DFT results

UThCs<sub>2</sub>O<sub>6</sub> in Fm-3m | r2SCAN | E<sub>form</sub> -3.15 eV atom⁻¹
TcMgCu<sub>2</sub>O<sub>4</sub> in C2/c | r2SCAN | cell volume per atom 11.7 Å³/atom
TiAlCsO<sub>4</sub> in F-43m | r2SCAN | D<sub>calc</sub> 3.25 g/cm^3 | ΔE vs. competing phases 30 meV per atom | cohesive energy per atom 5.95 eV atom⁻¹
tetragonal ordered Cs0.4Rb0.4K0.2F in No. 84, metal: Ca, role: anode | r2SCAN | average potential for calcium uptake down to 0.05 V 0.61 V | Ca storage capacity down to 0.05 V 235 mAh/g | volumetric change when discharged against calcium to a 0.05 V cut-off 159 %
Pb2HgO2I2 in C2/m | HSE06 | calculated band gap 2.77 eV
IrLaSi in P6<sub>3</sub>/mmc | PBE | calculated band gap 0.00 eV; vs observed: IrLaSi (P213): band gap 0 eV (a metal, no gap)
scheelite-type NH<sub>4</sub>ReO<sub>4</sub> | G0W0@r²SCAN | calculated E<sub>g</sub>,dir − E<sub>g</sub> (G0W0, no excitonic effects) 0.00 eV
BeCu<sub>2</sub>O<sub>3</sub> in I-4m2 | HSE06 | magnetic moment 0.00 μ_B/atom
LaNaCs<sub>2</sub>H<sub>6</sub> in Fm-3m | PBE | calculated band gap 2.23 eV
NaLu5S8 in P2/m | r2SCAN | magnetic moment 0.00 μ_B/atom
ReTiCa<sub>2</sub>O<sub>6</sub> in P2<sub>1</sub>/c | r2SCAN | calculated band gap 0.46 eV
NiFe<sub>7</sub>N<sub>2</sub> in P4mm | r2SCAN | largest atomic magnetic moment 2.87 μ_B | saturation magnetisation μ_0M_s 2.17 T | absolute value of the spin polarization at E<sub>F</sub> 83 % | energy by which FM order is favored over the best competing order 29 meV per magnetic atom
Ta<sub>3</sub>TeSe<sub>5</sub> in Cm | optB86b-vdW | cell volume per atom 22.9 Å³/atom
InCu<sub>6</sub>Mn in R-3m | r2SCAN | cell volume per atom 13.1 Å³/atom
Ga<sub>2</sub>CuCoHf<sub>2</sub> in P3m1 | r2SCAN | magnetic moment 0.00 μ_B/atom
La<sub>2</sub>LiHO<sub>3</sub> in Immm | r2SCAN | cell volume per atom 12.4 Å³/atom